pyrochlore Y2Ti2O7: theory against experiment

### Lattice constant a
| source | value | notes |
|---|---|---|
| r²SCAN | 10.1 Å | calculated |
| B3LYP | 10.15 Å | calculated |
| revTPSS | 10.12 Å | calculated |
| optB86b-vdW | 10.1 Å | calculated |
| HSE06 | 10.06 Å | calculated |
| GGA-PBEsol | 10.05 Å | calculated |
| PBE0 | 10.06 Å | calculated |
| revPBE+D3 | 10.1 Å | calculated |
| BLYP | 10.25 Å | calculated |
| HSE06+D3 | 9.993 Å | calculated |
| MS2 | 10.09 Å | calculated |
| LDA | 9.959 Å | calculated |
| GGA-PBE | 10.16 Å | calculated |
| vdW-DF-cx | 10.07 Å | calculated |
| expt. | 10.095 Å | pyrochlore, X-ray diffraction |
| expt. | 10.09 Å | pyrochlore, X-ray diffraction |
| expt. | 10.093 Å | pyrochlore, 273 K, regression of lattice parameter data, value at 0 C |

### C11
| source | value | notes |
|---|---|---|
| GGA-PBE | 332 GPa | calculated |
| vdW-DF2 | 318 GPa | calculated |
| rVV10 | 332 GPa | calculated |
| HSE06 | 371 GPa | calculated |
| r2SCAN+D3 | 368 GPa | calculated |
| LDA | 372 GPa | calculated |
| optB86b-vdW | 345 GPa | calculated |
| HSEsol | 386 GPa | calculated |
| GGA-PBEsol | 352 GPa | calculated |
| LAK | 357 GPa | calculated |
| r²SCAN | 362 GPa | calculated |
| RPBE | 316 GPa | calculated |
| PBE0 | 372 GPa | calculated |
| revTPSS | 342 GPa | calculated |
| expt. | 329.5 GPa | single crystal, resonant ultrasound spectroscopy |

### Volume
| source | value | notes |
|---|---|---|
| vdW-DF2 | 12.43 Å³/atom | calculated |
| LDA | 11.22 Å³/atom | calculated |
| LAK | 11.97 Å³/atom | calculated |
| PBE0 | 11.59 Å³/atom | calculated |
| HSE06 | 11.58 Å³/atom | calculated |
| GGA-PBEsol | 11.52 Å³/atom | calculated |
| rev-vdW-DF2 | 11.73 Å³/atom | calculated |
| optB86b-vdW | 11.71 Å³/atom | calculated |
| vdW-DF-cx | 11.61 Å³/atom | calculated |
| PBE+D3 | 11.69 Å³/atom | calculated |
| r2SCAN+rVV10 | 11.61 Å³/atom | calculated |
| GGA-PBE | 11.91 Å³/atom | calculated |
| r2SCAN+D4 | 11.62 Å³/atom | calculated |
| r²SCAN | 11.69 Å³/atom | calculated |
| expt. | 11.70 Å³/atom | 293 K, diffraction |